First-principles data

* Bi<sub>2</sub>Ga<sub>2</sub>Hf<sub>3</sub>Ni<sub>4</sub>Ti (C2, #5): SevenNet-l3i5 (machine-learned potential) mean atomic volume 18.6 Å³ per atom
* Ge<sub>3</sub>La<sub>2</sub>Pt<sub>2</sub>Si (Amm2, #38): PET-OMat-S (machine-learned potential) mean atomic volume 21.1 Å³ per atom
* Ta2MoWS8 (Pmm2): optPBE-vdW mean atomic volume 19.6 Å³ per atom
* Zr4Co (Ibam): PBEsol mean atomic volume 19.8 Å³ per atom
* CuPt<sub>2</sub>Si<sub>2</sub>Sr (P-3m1, #164): PBEsol mean atomic volume 17.8 Å³ per atom
* wurtz-stannite Ag<sub>2</sub>GeHgS<sub>4</sub>: r2SCAN mean atomic volume 23.1 Å³ per atom
* Ag<sub>3</sub>PdSi<sub>4</sub>Zn<sub>2</sub> (C2, #5): r2SCAN mean atomic volume 17.3 Å³ per atom
* At2Br (C2): LDA mean atomic volume 39.4 Å³ per atom
* MnSiSm (P4/nmm, #129): PBEsol mean atomic volume 18.4 Å³ per atom
* MgTl2SiTe4 (I-42m): PBEsol mean atomic volume 30.1 Å³ per atom
* Pb<sub>4</sub>S<sub>4</sub>SeSn (Cm, #8): r2SCAN mean atomic volume 26.9 Å³ per atom
* Co<sub>2</sub>NiRh (I4/mmm, #139): PBEsol mean atomic volume 11.4 Å³ per atom
* GdYCuO4 (Cmcm): r2SCAN mean atomic volume 12.5 Å³ per atom
* Al<sub>8</sub>Co<sub>2</sub>Fe (Immm, #71): EAM (force field) (remark: not the ground state; doubtful: it relaxed to a cell whose proportions differ from the given one's by over 8%) mean atomic volume 15.7 Å³ per atom
* AlAs<sub>2</sub>In<sub>4</sub>Sb<sub>3</sub> (Imm2, #44): PET-MAD-S 1.6 (machine-learned potential) mean atomic volume 31.0 Å³ per atom
* GaHgVZn (Pmmm, #47): r2SCAN mean atomic volume 15.6 Å³ per atom
* AlInSb<sub>2</sub> (P-4m2, #115): PET-OMAD-S (machine-learned potential) mean atomic volume 31.7 Å³ per atom
* CaCr<sub>2</sub>O<sub>8</sub>Sr (I-4m2, #119): HSE06 mean atomic volume 14.7 Å³ per atom
* Co<sub>2</sub>Ti<sub>3</sub> (P4/mmm, #123): PET-OMat-S (machine-learned potential) mean atomic volume 13.9 Å³ per atom
* HgS<sub>3</sub>Te<sub>2</sub>Zn<sub>4</sub> (Cm, #8): HSE06 mean atomic volume 24.3 Å³ per atom
* Zr3Pt3Al2Ga (Amm2): r2SCAN (remark: doubtful: it relaxed to a cell whose proportions differ from the given one's by over 8%) mean atomic volume 17.7 Å³ per atom
* B<sub>4</sub>Ni<sub>5</sub>Pd<sub>3</sub> (Cm, #8): r2SCAN mean atomic volume 10.5 Å³ per atom
* AlGa<sub>6</sub>InS<sub>2</sub>Te<sub>6</sub> (Cm, #8): HSE06+D3 mean atomic volume 29.3 Å³ per atom
* GeO<sub>4</sub>Rb<sub>4</sub> (P-1, #2): PBEsol mean atomic volume 20.9 Å³ per atom [experiment: GeO4Rb4 (P21/c): volume 20.65 Å³/atom (diffraction)]